Computed values

At the r2SCAN+rVV10 level, InAl5 (space group C2/m, No. 12) (uniaxial [001] strain of +4.5%) shows a density of states within about 0.2 eV of the Fermi level of 0.388 states/eV per atom.

According to r2SCAN, ZrN (space group Fm-3m) (on the lattice of InN) has a density of states within about 0.2 eV of the Fermi level of 0.343 states/eV per atom and a mean Fermi velocity of 10.04 10⁵ m/s.

At the PBE+D3 level, GeSi3O8 (space group R3m, No. 160) (remark: doubtful: it includes the strain energy of another functional's geometry) shows a formation energy of -2.37 eV per atom.

According to PBEsol, WC-type niobium mononitride has a density of 8.341 g/cm³, a mean distance to the nearest neighbour of 2.215 Å, a lattice constant a of 2.934 Å, a lattice constant c of 2.855 Å and a shortest distance from Nb to another atom of 2.215 Å. Experimentally, NbN (P-6m2) has a = 2.95 Å (WC type, Nb-rich limit of homogeneity range). Experimentally, NbN (hexagonal) has a density of 8.4 g/cm³.

According to PBEsol, BaSi2 (space group P6/mmm) (remark: without LO-TO splitting) has a highest zone-center phonon of 438 cm⁻¹. When BaSi2 (orthorhombic, Pnma) is measured, the highest zone-centre phonon is 486 cm⁻¹ (film, Raman microscopy).

According to LDA, NaCuCl2 (space group R-3m) has a theoretical smallest direct gap of 1.715 eV.

According to PBE, Sr2TiZrO6 (space group I4/m, No. 87) has a formation energy of -3.20 eV per atom.

At the MACE-MPA-0 (machine-learned potential) level, ZrMoSiN (space group R3m, No. 160) shows a formation energy of -0.56 eV per atom.

According to PBE, cubic SRO (remark: not the ground state) has a lattice constant a of 3.967 Å, a density of 6.296 g/cm³ and a mean distance to the nearest neighbour of 2.148 Å. As measured, SrRuO3 (orthorhombic, Pnma) has a density of 6.484 g/cm³.

According to SCAN, ZrNbMn (space group Imma, No. 74) (remark: doubtful: it includes the strain energy of another functional's geometry) has a formation energy of -0.05 eV per atom.

According to r2SCAN, Pb3ZrTi2O9 (space group Pmm2, No. 25) (+2% equibiaxial strain in (010)) (remark: doubtful) has an electron effective mass of 1.27 electron masses.

According to PET-OMat-S+D3(BJ) (machine-learned potential), hexagonal lanthanum(III) oxide (space group P-3m1, No. 164) (-0.8% equibiaxial strain in (0001)) has a lowest optical phonon at the zone centre (negative if imaginary) of 100.9 cm⁻¹.

At the r2SCAN level, PdSe (space group P63/mmc) shows a lattice constant a of 3.833 Å, a lattice constant c of 5.791 Å, a density of 8.355 g/cm³, a mean distance to the nearest neighbour of 2.645 Å, a shortest distance from Pd to its first shell of neighbours of 2.645 Å and a longest distance from Pd to its first shell of neighbours of 2.895 Å. In the lab, PdSe (P42/m) shows a density of 7.8 g/cm³.

At the HSE06@PBE level, BeCdSSe (space group R3m, No. 160) shows a theoretical band gap of 2.91 eV.

At the PW91 level, a sheet of SnPbSSe (remark: doubtful) shows an electron affinity of 3.37 eV.

According to LDA, HfMoNbS6 (space group P3m1) has a density of states within about 0.2 eV of the Fermi level of 0.404 states/eV per atom.

At the PBEsol level, fluorite CdF2 (space group Fm-3m) (-4.5% uniaxial strain along [110]) shows a volume of 13.0 Å³ per atom. In experiments on unstrained CdF2 (Fm-3m), the volume is 13.03 Å³/atom (diffraction).

At the rSCAN level, Pb2TiSnO6 (space group P4/mmm, No. 123) shows a theoretical band gap of 2.17 eV.

According to GFN1-xTB (tight binding), spinel cadmium gallate (uniaxial [110] strain of +1%) has an energy relative to the unstrained cell of 0.291 meV/atom and a uniaxial stress, positive in tension of 0.741 GPa.

At the PBE level, CaRh2O4 (space group Fd-3m) (+3% shear strain between [001] and [110]) shows a mean distance to the nearest neighbour of 2.096 Å, a shortest distance from O to its first shell of neighbours of 2.072 Å and a longest distance from O to its first shell of neighbours of 2.250 Å.

According to PBE, Co7Si4 (space group P-6m2, No. 187) (AFM stacking of FM (11-20) layers) has a density of 6.989 g/cm³ and a mean distance to the nearest neighbour of 2.289 Å.

According to HSE06, In4Se3S (space group P3m1, No. 156) (-2% equibiaxial strain in (0001)) has a theoretical band gap of 1.57 eV.

According to vdW-DF, an ultrathin sheet of iridium dioxide (IrO2) (+0.5% in-plane biaxial strain) has a work function of 6.81 eV.

At the MACE-MPA-0 (machine-learned potential) level, SnSi3 (space group R-3m, No. 166) shows a bulk modulus of 71 GPa.